DFT results

AgC4N3 (P-1) / r2SCAN+D4 (remark: without LO-TO splitting) / highest optical phonon frequency at Γ 2286 cm⁻¹
AsBO3 (Cc) / r²SCAN (remark: without LO-TO splitting) / highest optical phonon frequency at Γ 1362 cm⁻¹
F2Mg (Pbcn) / r²SCAN (remark: without LO-TO splitting) / highest optical phonon frequency at Γ 525 cm⁻¹; vs lab value: F2Mg (rutile, P42/mnm): highest zone-centre phonon 511.2 cm⁻¹ (single crystal, 300 K, Raman spectroscopy)
epsilon-CdI2O6 / r²SCAN (remark: without LO-TO splitting) / highest optical phonon frequency at Γ 812 cm⁻¹; vs lab value: CdI2O6 (P212121): highest zone-centre phonon 813 cm⁻¹ (powder, 35 K, infrared absorbance)
KNO2 (Cm) / r2SCAN+rVV10 (remark: without LO-TO splitting) / highest optical phonon frequency at Γ 1355 cm⁻¹
chalcopyrite CuInS2 (I-42d) / r²SCAN (remark: without LO-TO splitting) / highest optical phonon frequency at Γ 320 cm⁻¹; vs lab value: highest zone-centre phonon 328 cm⁻¹ (infrared spectroscopy)
Lu2MoO6 (C2/c) / r²SCAN (remark: without LO-TO splitting) / highest optical phonon frequency at Γ 879 cm⁻¹
KNa2O4P (I-42m) / r2SCAN+rVV10 (remark: without LO-TO splitting) / highest optical phonon frequency at Γ 1006 cm⁻¹
PbI2 (C2/m) / r2SCAN+rVV10 (remark: without LO-TO splitting) / highest optical phonon frequency at Γ 116 cm⁻¹; vs lab value: PbI2 (P-3m1): highest zone-centre phonon 93.97 cm⁻¹ (film, Raman spectroscopy)
AlH3 (Pm-3m) / r²SCAN (remark: without LO-TO splitting) / highest optical phonon frequency at Γ 1921 cm⁻¹
AsO4Sb (P21/m) / r2SCAN+rVV10 (remark: without LO-TO splitting) / highest optical phonon frequency at Γ 899 cm⁻¹
F6Pb2Ra (P-3m1) / HSE (remark: without LO-TO splitting) / highest optical phonon frequency at Γ 313 cm⁻¹
ordered Rb0.5K0.5IO2F2 (P21) / r2SCAN+rVV10 (remark: without LO-TO splitting) / highest optical phonon frequency at Γ 850 cm⁻¹
AlNaO4Si (I-4) / GGA-PBEsol (remark: without LO-TO splitting) / highest optical phonon frequency at Γ 946 cm⁻¹
NaPPb (P63mc) / r2SCAN+rVV10 (remark: without LO-TO splitting) / highest optical phonon frequency at Γ 291 cm⁻¹
cubic Na3PSe4 (I-43m) / r2SCAN+rVV10 (remark: without LO-TO splitting) / highest optical phonon frequency at Γ 411 cm⁻¹
O5V2 (Imm2) / r²SCAN (remark: without LO-TO splitting) / highest optical phonon frequency at Γ 1013 cm⁻¹; vs lab value: O5V2 (layered O5V2 (PDF 41-1426), Pmmn): highest zone-centre phonon 996 cm⁻¹ (powder, operando Raman spectroscopy)
Li2O9Si4 (P2) / r2SCAN+rVV10 (remark: without LO-TO splitting) / highest optical phonon frequency at Γ 1188 cm⁻¹
Br3ClZn (C2/c) / r2SCAN+rVV10 (remark: without LO-TO splitting) / highest optical phonon frequency at Γ 313 cm⁻¹
Ca2O5W (P21/c) / HSE (remark: without LO-TO splitting) / highest optical phonon frequency at Γ 891 cm⁻¹
B2O3 (C2) / r2SCAN+rVV10 (remark: without LO-TO splitting) / highest optical phonon frequency at Γ 1580 cm⁻¹
K2Se4Te (C2/m) / r2SCAN+rVV10 (remark: without LO-TO splitting) / highest optical phonon frequency at Γ 252 cm⁻¹
NaLaS2 (R-3m) / r2SCAN+rVV10 (remark: without LO-TO splitting) / highest optical phonon frequency at Γ 250 cm⁻¹
O2Sc2Se (P63/mmc) / r²SCAN (remark: without LO-TO splitting) / highest optical phonon frequency at Γ 629 cm⁻¹